First-principles data

1. monoclinic ordered Ge2.5Sn1.5C3 in Cm: WC (remark: doubtful: it includes the strain energy of another functional's geometry) ΔHf 0.71 eV/atom
2. MnIr2 in Cmmm: DFT-r2SCAN V/N 13.9 Å3/atom
3. Hf3InB in Pm-3m: DFT-HSE06 V/N 19.4 Å3/atom
4. TiTaWAl in Pmmm: DFT-HSE06 ΔHf -0.13 eV/atom
5. cubic As1 In1 Sn1 in F-43m: PET-OMat-S (machine-learned potential) ΔHf 0.20 eV/atom
6. orthorhombic Al3 Cu2 Pd1 Sc2 Zr1 in Amm2: vdW-DF3-opt2 mean density of states in a window of roughly ±0.2 eV centred on EF 0.633 states/eV per atom
7. tetragonal Si1 Ta1 in I4_1md: TM V/N 16.7 Å3/atom
8. B3Sb2P in Cmc21: RPA@r2SCAN excess enthalpy over a mechanical mixture of P63mc BP and P63mc BSb 42.97 meV atom⁻¹
9. monoclinic Cu1 Ir2 Rh2 in Cm: WC mean density of states in a window of roughly ±0.4 eV centred on EF 1.080 states/eV per atom
10. Hg4SSe3 in Cm: DFT-r2SCAN V/N 28.7 Å3/atom
11. CrSi2 in Fddd: rev-vdW-DF2 V/N 11.8 Å3/atom; vs experiment: CrSi2 (P6422): volume = 12.02 Å³/atom (diffraction)
12. orthorhombic Pb3 S1 Se2 Sn1 Te1 in Pmm2, +1% uniaxial strain along [100]: DFT-PBEsol lowest optical phonon frequency at Γ (imaginary shown as negative) 26.03 cm^-1
13. tetragonal Au8 Cr1 Zr1 in P4/m, on the lattice of ZrTiAu8: WC mean density of states in a window of roughly ±0.2 eV centred on EF 0.415 states/eV per atom, largest atomic spin magnetic moment 3.537 Bohr magnetons
14. trigonal Au1 Cu1 Ge2 La2 in P3m1: AM05 mean density of states in a window of roughly ±0.2 eV centred on EF 0.418 states/eV per atom
15. CaC2-type BaO2, +1.5% uniaxial strain along [110], other dimensions held: r2SCAN+D4 strain energy 1.312 meV atom⁻¹, uniaxial tensile stress (negative in compression) 2.203 GPa
16. tetragonal Ge1 Te1 in I4/m: rVV10 V/N 35.3 Å3/atom; vs experiment: Ge1 Te1 (Fm-3m): volume = 26.81 Å³/atom (diffraction)
17. NbCo5 in P-62m, on the lattice of MnCo5: PET-OMat-S (machine-learned potential) (remark: without LO-TO splitting) highest-frequency Γ mode without LO–TO splitting 315 cm^-1
18. rhombohedral Ag1 Ba2 Cu1 in R3m: HISS θD from elastic constants 123.5 K
19. tetragonal Al2 C1 Mn2 Y1 in P4/mmm: DFT-PBEsol V/N 13.8 Å3/atom
20. InS in Pnnm: DFT-r2SCAN lattice thermal conductivity at 300 K, averaged over x, y and z 6.293 W m-1 K-1, mean κ_lat of the monoisotopic crystal at T = 300 K 6.308 W m-1 K-1
21. triclinic Bi1 In3 Te4 Zn1 in P1: AM05 calculated energy gap 0.56 eV
22. cubic Ga1 Mn2 Ti1 in Fm-3m, +2.4% biaxial strain in the (001) plane: DFT-r2SCAN (remark: doubtful) mean density of states in a window of roughly ±0.2 eV centred on EF 0.722 states/eV per atom, mean Fermi speed 4.053 10⁵ m/s, spin polarization near EF -30.09 %, largest atomic spin magnetic moment 3.351 Bohr magnetons, strain energy 6.489 meV atom⁻¹, mean in-plane stress σ∥ (positive = tensile) 3.045 GPa
23. rhombohedral In1 Mg1 Sr1 Zn1 in R3m: WC V/N 26.6 Å3/atom
24. cubic Hg1 Ni1 in Pm-3m: PBEsol+DMFT largest long-lived d-shell local moment in the paramagnetic state 0.103 Bohr magnetons, largest instantaneous d-shell moment m_inst 0.925 Bohr magnetons, quasiparticle mass enhancement factor m*/mb 1.532